ZnCdMg2O4 (Pm, no. 6) (+0.8% equibiaxial strain in (001)) was studied in MACE-MPA-0 (machine-learned potential), where its strain energy per atom equals 0.748 meV atom⁻¹ and its average in-plane stress (tensile positive) equals 1.124 GPa. SiGe (Ama2) (+2% uniaxial strain along [010], other dimensions held) was studied in DFT (PBEsol), where its strain energy per atom equals 3.612 meV atom⁻¹ and its uniaxial stress (tension positive) equals 2.688 GPa. Within DFT (PBE), SiIn (Fm-3m, no. 225) is found to have a crystal density of 5.301 g/cm3, a mean NN distance of 2.818 Å, an a of 5.637 Å and a shortest In–X distance (X any atom) of 2.818 Å. TiHf3S8 (P-4m2, no. 115) was studied in DFT (PBE), where its average electron effective mass equals 0.20 m_e. As measured, Ge2Bi2Te5 (P-3m1) has a = 4.3, c = 17.366 Å (trigonal, 293 K) and a density of 7.28 g/cm³ (trigonal, 87 K, calculated from lattice parameters). Within r²SCAN+rVV10, hexagonal Ge2Bi2Te5 (P-3m1, no. 164) is found to have an a of 4.305 Å, a cell length c of 17.48 Å, a crystal density of 7.111 g/cm3 and a mean NN distance of 3.013 Å. AlGa2Sc3N6 (Cm, no. 8) was studied in DFT (PBE), where its static εr equals 13.6. Within GLLB-SC, SnC (P63mc) (+1% biaxial strain in the (0001) plane) is found to have an average electron effective mass of 0.08 m_e. Within SevenNet-0 (machine-learned potential), ZnSnO2 (Pm) (+0.75% biaxial strain in the (001) plane) is found to have a V/N of 15.9 Å³/atom. In experiments on Ag2Te (P21/c), the volume is 22.61 Å³/atom (diffraction). silver telluride (Cmce, no. 64) was studied in DFT (PBEsol), where its V/N equals 22.7 Å³/atom. Within DFT (r2SCAN), Nb2Ta2HfN5 (I4mm, no. 107) (+0.75% equibiaxial strain in (001)) (remark: doubtful) is found to have a density of states N(E) averaged over approximately EF ± 0.2 eV of 0.348 states/eV per atom. Experimentally, unstrained SiC (P3m1) has a = 3.08, c = 35.277 Å (diffraction). Experimentally, unstrained SiC (phase not stated) has a density of 3.2 g/cm³ (fibre). Within DFT (PBEsol), 14H-silicon carbide (P3m1, no. 156) (ε_[11-20] = +1.6%, uniaxial) is found to have an a of 3.085 Å, a cell length c of 35.22 Å, a crystal density of 3.181 g/cm3, a mean NN distance of 1.888 Å, a min. Si–1NN distance of 1.887 Å and a longest Si–X distance (X = first-shell neighbor) of 1.901 Å. VNbTa2O10 (Pm, no. 6) was studied in DFT (PBE), where its min. Ta–1NN distance equals 1.856 Å and its longest Ta–X distance (X = first-shell neighbor) equals 2.255 Å.